{"formula": "Zn2HfGeO6", "sg": "P21/c", "xc": "r²SCAN", "volume [Å³ per atom]": 12.6}
{"formula": "Ta4Ge", "sg": "Cmmm", "xc": "r²SCAN", "volume [Å³ per atom]": 17.4}
{"formula": "CuMgGe3N5", "sg": "P21", "xc": "r²SCAN", "volume [Å³ per atom]": 11.4}
{"formula": "Sr2In3N2", "sg": "Pmmn", "xc": "r²SCAN", "volume [Å³ per atom]": 23.8}
{"formula": "IrZn2Sb", "sg": "P21", "xc": "r2SCAN+rVV10", "volume [Å³ per atom]": 17.1}
{"formula": "IrSiO4", "sg": "Cmmm", "xc": "r²SCAN", "volume [Å³ per atom]": 9.3}
{"formula": "Sc6Si", "sg": "R-3", "xc": "r²SCAN", "volume [Å³ per atom]": 24.4}
{"formula": "V2SiO4", "sg": "Pmma", "xc": "r2SCAN+U", "volume [Å³ per atom]": 10.1}
{"formula": "CrVOI2", "sg": "P42/mmc", "xc": "r²SCAN", "volume [Å³ per atom]": 24.8}
{"formula": "cubic BaZrO3", "sg": "Pm-3m", "xc": "r2SCANh", "volume [Å³ per atom]": 14.8, "observed": "volume = 14.73 Å³/atom (diffraction)"}
{"formula": "Y2Mn3P4", "sg": "R-3m", "xc": "r2SCAN+rVV10", "volume [Å³ per atom]": 19.1}
{"formula": "Y4B3", "sg": "P21/c", "xc": "r²SCAN", "volume [Å³ per atom]": 20.7}
{"formula": "TlGeSe3", "sg": "Pbca", "xc": "r²SCAN", "volume [Å³ per atom]": 30.9}
{"formula": "SnTaO3", "sg": "C2", "xc": "r²SCAN", "volume [Å³ per atom]": 16.7, "observed": "SnTaO3 (Pm-3m): volume = 11.68 Å³/atom (diffraction)"}
{"formula": "ScTi9Te12", "sg": "C2/m", "xc": "PBEsol", "volume [Å³ per atom]": 22.9}
{"formula": "CaIr5Si3", "sg": "P21/m", "xc": "r²SCAN", "volume [Å³ per atom]": 15.2}
{"formula": "YNiHfN3", "sg": "Fddd", "xc": "r²SCAN", "volume [Å³ per atom]": 11.5}
{"formula": "PdTiMoO6", "sg": "C2/c", "xc": "r²SCAN", "volume [Å³ per atom]": 12.9}
{"formula": "Pt2FeGa", "sg": "I4/mmm", "xc": "r²SCAN", "volume [Å³ per atom]": 14.2}
{"formula": "BF3·HF", "sg": "P-1", "xc": "r2SCAN+rVV10", "volume [Å³ per atom]": 10.9}
{"formula": "Ir3O5", "sg": "Pmn21", "xc": "r²SCAN", "volume [Å³ per atom]": 10.9}
{"formula": "CuMgO2", "sg": "C2", "xc": "r²SCAN", "volume [Å³ per atom]": 9.6}
{"formula": "PtCu2P2", "sg": "Cmcm", "case": "no spin", "xc": "r2SCAN+rVV10", "volume [Å³ per atom]": 20.0}
{"formula": "tellurium monoxide (TeO)", "sg": "P21", "xc": "r2SCAN+rVV10", "volume [Å³ per atom]": 20.9}